We ran PBEsol on a dilute Sn dopant in Zr₇In₃N₂ (#65) and found that its In-site substitutional solution enthalpy of Sn is -0.86 eV, its In-site substitutional solution enthalpy of Sn at solute saturation is 0.42 eV and its change in supercell volume on replacing one indium atom with tin is 0.3 Å^3. When Pr₅Si₃(105) surface (#140) is calculated with r²SCAN, the surface energy per unit area is 1.0 J m⁻². We ran r²SCAN on Sc₃GeS₂ (#71) and found that its atomic volume is 19 Å³ per atom. In experiments on LiSr4B3N6 (Im-3m), the volume is 14.80 Å³/atom (diffraction). We ran HSEsol on LiSr₄B₃N₆ (#229) and found that its atomic volume is 14 Å³ per atom. When Dy₂RuGe₂ (#12) is calculated with r²SCAN, the bulk modulus K is 106 GPa. When Cu₂CdSnTeSe₃(100) surface (#8) is calculated with r²SCAN+rVV10, the surface energy per unit area is 0.5 J m⁻². We ran r²SCAN on Ti₈N₈H (#216) (no spin) and found that its calculated density is 5.33 g/cm³, its cohesive energy per atom is 6.27 eV/atom and its D(EF) is 0.414 per eV per atom. When TiGe₂O₆ (#136) is calculated with HSEsol, the total magnetic moment per atom is 0.0 μB/atom. When the (11-20) surface of Sc3MgAg4 (R-3m) is calculated with r²SCAN, the electron work function is 3.7 eV. We ran r²SCAN on the (107) surface of ThSi2 (I41/amd) and found that its electron work function is 3.7 eV. When CaTa₂Ru₃(001) surface (#123) is calculated with r²SCAN (remark: on (001), C next to Ca, H to Ca and Ru), the Ea(CH₄(g) dissociative adsorption, r2SCAN) is 0.848 eV, the adsorption energy ΔE_ads of CH₄ dissociated into neighboring fragments, calculated with r2SCAN is -0.12 eV and the energy of the CH₄ dissociation transition state with the r2SCAN functional is 0.85 eV. When Sr4Sn11TaO16 (P1) is calculated with r²SCAN, the total magnetic moment per atom is 0.0 μB/atom. When Cd₃Zn₂Se₄S (#44) is calculated with r²SCAN, the high-frequency dielectric constant ε∞ (r2SCAN) is 6.29. We ran r²SCAN on ZrZn₂In (#123) and found that its E_f is -0.4 eV/atom. When Au₂Al (#58) is calculated with r²SCAN, the total magnetic moment per atom is 0.0 μB/atom. When Ag2HgGeSeS3 (Pc) is calculated with HSE06, the calculated minimum direct energy gap is 1.44 eV and the calculated band gap including spin-orbit coupling is 1.42 eV. When eulytine-type bismuth orthogermanate is calculated with HSE06, the E_f is -1.5 eV/atom. When MoOsZn₄ (#216) is calculated with r²SCAN, the shear modulus μ is 86 GPa and the Young's modulus is 223 GPa. We ran the study of adsorption in HSE06+D4 (starting from r²SCAN's structures) on ZrCuGeAs(112) surface (#129) and found that its ΔE_H* (HSE06+D4) is -0.72 eV, its energy of adsorption of OH from the D4-corrected HSE06 hybrid functional is -1.46 eV and its E_ads(H) − E_ads(OH) (HSE06+D4) is 0.74 eV. Measurements on Mg3Sb2 (P-3m1) find a band gap of 0.82 eV (hexagonal). We ran HSE06 on anti-La2O3-type Mg₃Sb₂ and found that its calculated band gap Eg is 0.6 eV. We ran r²SCAN+U on Ba₂CoF₆ (#139) and found that its calculated density is 5.46 g/cm³ and its energy relative to competing phases is 7 meV atom⁻¹. When ScRu₂Sb (#225) is calculated with r²SCAN, the total magnetic moment per atom is 0.0 μB/atom. When an O interstitial (Oᵢ) in MgHg₃Te₄ (#215) is calculated with r²SCAN+rVV10, the binding energy (BE) of one additional O atom is 1.07 eV, the volume change on inserting one O atom is -3.1 Å^3 and the difference in total cell magnetic moment (with minus without one interstitial O atom) is 0.00 μB. When Zr₇NbO₁₆ (#1) is calculated with HSE06, the calculated band gap Eg is 1.7 eV. When Ca₄Ta₆O₁₉ (#197) is calculated with r²SCAN, the total magnetic moment per atom is 0.0 μB/atom. We ran r²SCAN on Ca₆Co₆IBr₂ (#187) and found that its E_f is -0.6 eV/atom. We ran HSE06 on AgBSe₂ (#122) and found that its atomic volume is 19 Å³ per atom. We ran r²SCAN+rVV10 on CsTmCdSe3 (Cmcm) and found that its calculated density is 5.93 g/cm³ and its energy relative to competing phases is 0 meV atom⁻¹. We ran r²SCAN on TaCo₂Al₅ (#139) and found that its lowest formation energy of an AB + BA antisite defect pair is 2.18 eV. When Tc₃Fe₉Co (#1) is calculated with r²SCAN, the atomic volume is 12 Å³ per atom. We ran r²SCAN+rVV10 on Ac2OsO6 (P21/c) and found that its atomic volume is 16 Å³ per atom. We ran r²SCAN+rVV10 on Pb₃₁TcSe₃₂ (#139) and found that its total magnetic moment per atom is 0.0 μB/atom.